First-principles data

[PBEsol] hexagonal Ge₃Sn₃N₈ (space group P-6): calculated Eg = 0.75 eV
[PBE] hexagonal Mo₂HfN₃ (space group P6₃/mmc), (11-20) plane strained biaxially by +3%, remaining dimensions unchanged: calculated Eg = 0.00 eV
[PBEsol] double perovskite TiCa₂SiO₆, biaxial ε∥ = +3%, (001) plane: calculated Eg = 2.27 eV
[optB88-vdW] trigonal Sn₄S₅Se₃ (space group P3m1), cell parameters taken from Mo₄S₅Se₃: calculated Eg = 0.00 eV [experiment: unstrained SnS1.25Se0.75 (alloy, P-3m1): optical gap = 1.71 eV (300 K, piezoreflectance)]
[vdW-DF-cx] bcc gold: calculated Eg = 0.00 eV [experiment: Au (Fm-3m): band gap = 0 eV (a metal, no gap)]
[HSE06+D3(BJ)-ATM] orthorhombic SnTiSr₂O₆ (space group Pmm2), pressurized to 5 GPa: calculated Eg = 3.77 eV
[revPBE] hexagonal Y₂MgTe₄ (space group P-6m2): calculated Eg = 1.20 eV
[LDA] orthorhombic Zr₂CN (space group Pnma): calculated Eg = 0.00 eV
[r²SCAN] monoclinic GaMnTe₂I (space group P2/m) (remark: doubtful: the gap is so narrow that the bands may be crossed or inverted): calculated Eg = 0.05 eV
[HSEsol] hexagonal MnK₆Te₄ (space group P6₃mc), AFM, alternating (0001) planes: calculated Eg = 2.49 eV
[LAK] tetragonal MoCSi (space group I4mm): calculated Eg = 0.00 eV
[PBE] orthorhombic NbScSr₂O₆ (space group Pmm2): calculated Eg = 1.49 eV
[PBEsol] orthorhombic Al₄GaP₅ (space group Imm2): calculated Eg = 1.45 eV
[HSE06] tetragonal WMoO₅ (space group I4mm), pressurized to 9 GPa: calculated Eg = 0.00 eV
[LDA] Hf2Ta3C5 (space group C2/m): calculated Eg = 0.00 eV
[PBEsol] SrCaTi2O6 (space group P4/mmm): calculated Eg = 1.87 eV
[PBE] orthorhombic VTi₄CN₄ (space group Immm), biaxial ε∥ = +0.8%, (001) plane: calculated Eg = 0.00 eV
[PBE] trigonal BiAu (space group P3m1): calculated Eg = 0.00 eV
[PBEsol] AlGa3P4 (space group P-43m): calculated Eg = 1.48 eV
[HSE06] orthorhombic GaBPSb (space group Pmm2): calculated Eg = 0.00 eV
[PBE] hexagonal MoW₃Te₈ (space group P-6m2), uniaxially strained by +1.2% along [11-20]: calculated Eg = 0.88 eV
[PBE+D3(BJ)] rhombohedral AlBiO₃ (space group R3m), biaxial ε∥ = +1.5%, (0001) plane: calculated Eg = 2.50 eV
[PBE0] wurtzite GaN (space group P63mc): calculated Eg = 3.65 eV [experiment: band gap = 3.39 eV (300 K)]
[PBE] monoclinic W₄Ti (space group C2/m): calculated Eg = 0.00 eV